DFT results

1T-rhodium ditelluride (P-3m1), +1.2% biaxial strain in the (0001) plane
functional: PET-MAD-S 1.6 (machine-learned potential)
remark: without LO-TO splitting
highest optical phonon frequency at Γ: 177 cm-1

NiAs-type manganese selenide, +3% biaxial strain in the (0001) plane
functional: PBE
remark: without LO-TO splitting
highest optical phonon frequency at Γ: 187 cm-1

copper tungsten sulfide (Cu2WS4), 2D sheet
functional: PBEsol
remark: without LO-TO splitting
highest optical phonon frequency at Γ: 455 cm-1

monoclinic GaIn2Sc3N6 (C2/m)
functional: PET-OMAD-S (machine-learned potential)
remark: without LO-TO splitting
highest optical phonon frequency at Γ: 586 cm-1

orthorhombic MoNb2 (Fmmm)
functional: PET-OMAD-S (machine-learned potential)
remark: without LO-TO splitting
highest optical phonon frequency at Γ: 198 cm-1

cubic perovskite cesium cadmium fluoride, +2% biaxial strain in the (001) plane
functional: PBEsol
remark: without LO-TO splitting
highest optical phonon frequency at Γ: 409 cm-1

Ga6P4SbAs (Cm)
functional: MACE-MPA-0+D3(BJ) (machine-learned potential)
remark: without LO-TO splitting
highest optical phonon frequency at Γ: 370 cm-1

rock-salt hafnium monoboride (Fm-3m)
functional: PBE
remark: without LO-TO splitting
highest optical phonon frequency at Γ: 448 cm-1

trigonal AlCuIr (P3m1), at 9 GPa
functional: PBEsol
remark: without LO-TO splitting
highest optical phonon frequency at Γ: 401 cm-1

tetragonal Sr2K5As3 (I4/mmm)
functional: MACE-MPA-0 (machine-learned potential)
remark: without LO-TO splitting
highest optical phonon frequency at Γ: 143 cm-1

hexagonal Cu10GdSr (P6/mmm)
functional: SevenNet-0 (machine-learned potential)
remark: without LO-TO splitting
highest optical phonon frequency at Γ: 270 cm-1

tetragonal Al4Sr (I4/mmm)
functional: RPBE
remark: without LO-TO splitting
highest optical phonon frequency at Γ: 357 cm-1

B1 indium nitride
functional: PBEsol
remark: without LO-TO splitting
highest optical phonon frequency at Γ: 277 cm-1
expt.: InN (F-43m): highest zone-centre phonon = 457 cm⁻¹ (film, Raman scattering)

cubic magnesium oxide (MgO) (Fm-3m), +2.4% biaxial strain in the (001) plane, other dimensions held
functional: PBEsol
remark: without LO-TO splitting
highest optical phonon frequency at Γ: 401 cm-1
expt.: unstrained MgO (rocksalt, Fm-3m): highest zone-centre phonon = 396 cm⁻¹ (single crystal, 300 K, infrared spectroscopic ellipsometry)

Zn3SeTe2 (P3m1)
functional: PET-OMAD-S+D3(BJ) (machine-learned potential)
remark: without LO-TO splitting
highest optical phonon frequency at Γ: 237 cm-1

BeZn2S2Te (Imm2)
functional: PBE
remark: without LO-TO splitting
highest optical phonon frequency at Γ: 504 cm-1

hexagonal SiGe (P63mc), -4.5% biaxial strain in the (0001) plane
functional: LDA
remark: doubtful: differences from other cells or methods may come from unequal k-meshes, smearings or other settings; without LO-TO splitting
highest optical phonon frequency at Γ: 536 cm-1
expt.: Si0.5Ge0.5 (diamond-type random alloy, Fd-3m): highest zone-centre phonon = 490 cm⁻¹ (film, 300 K, Raman scattering)

chalcopyrite copper gallium diselenide, at 4 GPa
functional: PBEsol
remark: without LO-TO splitting
highest optical phonon frequency at Γ: 270 cm-1
expt.: CuGaSe2 (chalcopyrite, I-42d) at ambient pressure: highest zone-centre phonon = 273 cm⁻¹ (single crystal, E mode, Raman)

rock-salt indium antimonide (Fm-3m), +0.5% biaxial strain in the (001) plane
functional: LDA
remark: without LO-TO splitting
highest optical phonon frequency at Γ: 113 cm-1
expt.: unstrained InSb (zincblende, F-43m): highest zone-centre phonon = 179.6 cm⁻¹ (300 K, polarized micro-Raman)

tetragonal In6Sb5Bi (P-4m2)
functional: PET-OMAD-S (machine-learned potential)
remark: without LO-TO splitting
highest optical phonon frequency at Γ: 179 cm-1

lonsdaleite-type tin, -1% biaxial strain in the (11-20) plane
functional: PET-OMat-S (machine-learned potential)
remark: without LO-TO splitting
highest optical phonon frequency at Γ: 185 cm-1
expt.: unstrained Sn (beta-Sn, body-centred tetragonal, I41/amd): highest zone-centre phonon = 125.1 cm⁻¹ (300 K, Raman scattering)

CsCl-type RuZr, -1.2% biaxial strain in the (001) plane
functional: PBE
remark: without LO-TO splitting
highest optical phonon frequency at Γ: 191 cm-1

trigonal ZnHgSeTe (P3m1), +3% biaxial strain in the (11-20) plane
functional: PET-OMat-S (machine-learned potential)
remark: without LO-TO splitting
highest optical phonon frequency at Γ: 174 cm-1

monoclinic GeSi3 (P2/m), -1% uniaxial strain along [100]
functional: PBE
remark: without LO-TO splitting
highest optical phonon frequency at Γ: 491 cm-1
expt.: Si0.75Ge0.25 (diamond-type random alloy, Fd-3m): highest zone-centre phonon = 502 cm⁻¹ (film, 300 K, Raman scattering)